Simulation summary

With r2SCAN+rVV10, we obtain for LiOsWO6 (space group Pbcn) a heat of formation of -1.83 eV per atom.

Calculations on Lu4O5I2 (space group R-3m) with r2SCAN yield a heat of formation of -3.24 eV per atom.

In the lab, FeO (Fm-3m) shows a formation enthalpy of -272 kJ/mol (powder, tabulated thermochemical value). With r2SCAN+U, we obtain for ferrous oxide (FeO) (space group I41md) a heat of formation of -1.20 eV per atom.

With r2SCAN, we obtain for Rh2OsO6 (space group P42/mnm) a heat of formation of -1.09 eV per atom.

With r2SCAN+U+rVV10, we obtain for WMoCl6 (space group P312) a heat of formation of -1.20 eV per atom.

Experiment gives FeSb (P63/mmc) a formation enthalpy of -10 kJ/mol, or -0.0518 eV/atom (298 K). With r2SCAN, we obtain for iron monoantimonide (FeSb) (space group Pnma) (spin polarization neglected) a heat of formation of 0.39 eV per atom.

Measurements on PbB4O7 (Pmn21) find a formation enthalpy of -2858 kJ/mol (298 K). With HSE06, we obtain for lead tetraborate (PbB4O7) (space group Pmn21) a heat of formation of -2.33 eV per atom.

Calculations on Fe(CN)2 (space group P-31m) with LDA yield a heat of formation of 0.33 eV per atom.

When ZrN (Fm-3m) is measured, the formation enthalpy is -87 kcal/mol, or -1.89 eV/atom (298 K). Calculations on zirconium mononitride (ZrN) (space group P63/mmc) (spin polarization neglected) with r2SCAN yield a heat of formation of -1.84 eV per atom.

Calculations on SrNi2Si2 (space group I4/mmm) with PBE yield a heat of formation of -0.56 eV per atom.

Calculations on Rb2CuNiF6 (space group P4/mbm) with r2SCAN+U yield a heat of formation of -2.51 eV per atom.

Calculations on Ba2RhNbO6 (space group Fm-3m) with HSE06 yield a heat of formation of -2.53 eV per atom.